Calculated properties

Crystal & Symmetry & Case & Functional & Remark & Highest zone-center phonon [cm-1] & lab value \\
\hline
Mo2TiSiC4 & P3m1 & - & SevenNet-0 (machine-learned potential) & doubtful: it relaxed to a cell whose proportions differ from the given one's by over 8%; without LO-TO splitting & 740 & - \\
A15 IrMo3 & - & - & MACE-MPA-0 (machine-learned potential) & without LO-TO splitting & 155 & - \\
BaZnCd intermetallic & C2/m & - & PET-OMat-S (machine-learned potential) & without LO-TO splitting & 111 & - \\
beta-TaNO & - & (001) biaxial strain, ε = -2% & DFT (r2SCAN) & without LO-TO splitting & 883 & unstrained TaNO (P21/c): highest zone-centre phonon 835 cm⁻¹ (powder, Raman at ambient conditions) \\
scandium aluminum nitride Sc2AlN3 & I4/mmm & uniaxially strained by +0.75% along [001] & GAM & without LO-TO splitting & 675 & - \\
V3Mo2 & R-3m & at 3 GPa & DFT (PBEsol) & without LO-TO splitting & 283 & - \\
Rb2AsF5 & I4mm & in the Cs2AsF5 lattice & DFT-LDA & without LO-TO splitting & 599 & - \\
ZrAl2 intermetallic & P6/mmm & - & SevenNet-l3i5 (machine-learned potential) & without LO-TO splitting & 431 & - \\